* Al<sub>6</sub>NiRhCo<sub>4</sub> (Imm2), -0.5% uniaxial strain along [001]: PET-OMat-S (machine-learned potential) volume per atom 12 Å3/atom
* Cs4ZnCdSb2H2 (Pm), +1% uniaxial strain along [001]: PET-OMAD-S (machine-learned potential) volume per atom 36 Å3/atom
* SiF<sub>4</sub> (C2/c), -1% biaxial strain in the (001) plane: rVV10 volume per atom 14 Å3/atom [observed: unstrained SiF4 (I-43m): volume 15.83 Å³/atom (diffraction)]
* GaCrVC (P-3m1): PBEsol volume per atom 11 Å3/atom
* Al<sub>3</sub>Co<sub>2</sub>Nb<sub>3</sub> (P-62m): r2SCAN volume per atom 15 Å3/atom
* Ga<sub>5</sub>AlN<sub>5</sub>As (P3m1), at 12 GPa: rev-vdW-DF2 volume per atom 12 Å3/atom
* MoP<sub>2</sub> (C2/m): r2SCAN volume per atom 15 Å3/atom
* Mn2Ru5RhGa4 (Cm), +3% biaxial strain in the (010) plane: r2SCAN (remark: not the ground state) volume per atom 14 Å3/atom
* Ba<sub>2</sub>ZnAsBi (P2<sub>1</sub>/m), -3% biaxial strain in the (010) plane: PET-MAD-S 1.6 (machine-learned potential) volume per atom 35 Å3/atom
* CePt2Zn3 (P6/mmm): MACE-MPA-0 (machine-learned potential) volume per atom 18 Å3/atom
* D019 Ir<sub>3</sub>Mo, -1.5% uniaxial strain along [1-100]: PBEsol volume per atom 14 Å3/atom [observed: unstrained Ir3Mo (P63/mmc): volume 14.29 Å³/atom (diffraction)]
* CaNb2S6 (C2/m), -1% uniaxial strain along [100]: PBEsol volume per atom 24 Å3/atom
* ZnSc<sub>2</sub>GdN (P4/mmm): HSE06 volume per atom 19 Å3/atom
* Ag<sub>2</sub>ScO<sub>4</sub> (I4<sub>1</sub>/a), +2% biaxial strain in the (001) plane: r2SCAN volume per atom 12 Å3/atom
* SnCs<sub>2</sub>F<sub>6</sub> (Fm-3m): PBEsol volume per atom 21 Å3/atom
* VSnS3Se (Pm): r2SCAN+rVV10 volume per atom 22 Å3/atom
* Mn6O (P-31m), -2.25% uniaxial strain along [11-20]: PBEsol volume per atom 10 Å3/atom
* NiSrO<sub>3</sub> (P6<sub>3</sub>mc): PET-OMat-S (machine-learned potential) volume per atom 12 Å3/atom
* AgCu2GaTe4 (Pmm2): r2SCAN volume per atom 28 Å3/atom
* Sr5Ca (P4/mmm): WC volume per atom 47 Å3/atom
* ZrGe<sub>4</sub>SiN<sub>8</sub> (I-4): PET-OMat-S (machine-learned potential) volume per atom 12 Å3/atom
* Zn<sub>4</sub>CoRu<sub>3</sub>La<sub>2</sub> (P-4m2): PBEsol volume per atom 18 Å3/atom
* BiAgBa (P6<sub>3</sub>/mmc): r2SCAN volume per atom 34 Å3/atom [observed: volume 32.17 Å³/atom (293 K, diffraction)]
* BiFeTi3Sc3Sb (No. 174): PBEsol volume per atom 20 Å3/atom
* Co2NiIn3 (P4/mmm): PBEsol volume per atom 15 Å3/atom
* Ni<sub>2</sub>Pt<sub>2</sub>Co<sub>3</sub>Mo (P-4m2), at 4 GPa: PBEsol volume per atom 12 Å3/atom
* GaIn<sub>4</sub>As<sub>3</sub>Sb<sub>2</sub> (Imm2): PBEsol volume per atom 24 Å3/atom
* SrS<sub>4</sub> (C2/c): PBEsol volume per atom 21 Å3/atom
* BaPrAlO4 (Cmcm): PBEsol volume per atom 13 Å3/atom
* In<sub>2</sub>Y<sub>6</sub>CN (P4/mmm): SevenNet-0 (machine-learned potential) volume per atom 23 Å3/atom
* V3Ga (P63/mmc): MACE-MPA-0 (machine-learned potential) volume per atom 14 Å3/atom
* La3AgO6 (P2/m): PBEsol volume per atom 15 Å3/atom